LiAlO2 (I-42d)
functional: HSE06 hybrid DFT
volume per atom: 10.1 Å³/atom
expt.: LiAlO2 (P41212): volume 10.52 Å³/atom (diffraction)